{"formula": "CoGaLuO4", "sg": "Cm", "case": "at 12 GPa", "xc": "optPBE-vdW", "largest local spin magnetic moment μ_spin [Bohr magnetons]": 2.375}
{"formula": "Ag3IrPt4", "sg": "P3m1", "case": "+0.5% biaxial strain in the (0001) plane", "xc": "DFT-r2SCAN", "remark": "doubtful", "largest local spin magnetic moment μ_spin [Bohr magnetons]": 0.623}
{"formula": "MnC18N5H16O4", "sg": "P-1", "case": "+3% uniaxial strain along [001]", "xc": "LDA+U", "largest local spin magnetic moment μ_spin [Bohr magnetons]": 3.722}
{"formula": "Ag2CoI4", "sg": "P-42m", "case": "spins parallel", "xc": "DFT-PBEsol", "largest local spin magnetic moment μ_spin [Bohr magnetons]": 2.298}
{"formula": "MoPt2S12Ti2W", "sg": "C2", "case": "on the lattice of Pt2Sn2MoWS12", "xc": "DFT-HSE06", "largest local spin magnetic moment μ_spin [Bohr magnetons]": 2.228}
{"formula": "LiFeBr2I2", "sg": "C2", "case": "+1.5% biaxial strain in the (001) plane, other dimensions held", "xc": "DFT-r2SCAN", "largest local spin magnetic moment μ_spin [Bohr magnetons]": 3.806, "E_strain [meV atom⁻¹]": 0.883, "direction-averaged in-plane stress σip (positive for tension) [GPa]": 0.248}
{"formula": "Ba2CoO6P", "sg": "Fm-3m", "case": "spins alternating (001) planes", "xc": "PBEsol+SOC", "largest local spin magnetic moment μ_spin [Bohr magnetons]": 2.699, "largest single-atom μ_orb (magnitude) [Bohr magnetons]": 0.218, "ΔE vs. the FM-initialized calculation [meV per Co atom]": -191.5}
{"formula": "CuGaMnS3", "sg": "P1", "case": "spins 90° spiral", "xc": "DFT-HSE06", "largest local spin magnetic moment μ_spin [Bohr magnetons]": 4.410, "relative total energy (ferromagnetic start = 0) [meV per Mn atom]": -2.423}
{"formula": "Na2AuCoO4", "sg": "Pm", "case": "at 6 GPa", "xc": "DFT-PBEsol", "largest local spin magnetic moment μ_spin [Bohr magnetons]": 1.464}
{"formula": "NiWO4", "sg": "P2/c", "case": "spins parallel", "xc": "DFT (LDA)", "largest local spin magnetic moment μ_spin [Bohr magnetons]": 1.498, "experimental value": "NiWO4 (P2/c): ordered moment = 2.25 μB (for Ni, by neutron diffraction, on a single crystal)"}
{"formula": "graţianite (Bi2MnS4)", "case": "spins alternating (001) planes", "xc": "WC", "largest local spin magnetic moment μ_spin [Bohr magnetons]": 4.480}
{"formula": "CrRaS2", "sg": "P4/nmm", "case": "+3% biaxial strain in the (001) plane", "xc": "HISS", "largest local spin magnetic moment μ_spin [Bohr magnetons]": 3.494}
{"formula": "Br3CsMn", "sg": "P63/mmc", "case": "+1% biaxial strain in the (0001) plane", "xc": "DFT-r2SCAN", "remark": "not the ground state", "largest local spin magnetic moment μ_spin [Bohr magnetons]": 4.601, "orbital magnetic moment of the most magnetic element [Bohr magnetons]": 0.013, "E_strain [meV atom⁻¹]": 0.688, "direction-averaged in-plane stress σip (positive for tension) [GPa]": 0.321, "experimental value": "unstrained Br3CsMn (P63/mmc): ordered moment = 3.3 μB (for Mn, extrapolated to 0 K, by neutron scattering)"}
{"formula": "LaNiO3Rb", "sg": "C2/m", "xc": "PBE+U", "largest local spin magnetic moment μ_spin [Bohr magnetons]": 1.620}
{"formula": "Mn2InAl", "sg": "P4/mmm", "xc": "PBEsol+SOC", "remark": "doubtful: the cells may differ in a second way, such as a distortion that only some of them made, so their differences needn't come from the stated change", "largest local spin magnetic moment μ_spin [Bohr magnetons]": 2.456}
{"formula": "CrNbO6Sr2", "sg": "C2/m", "case": "spins alternating (110) planes", "xc": "DFT-r2SCAN", "largest local spin magnetic moment μ_spin [Bohr magnetons]": 2.709}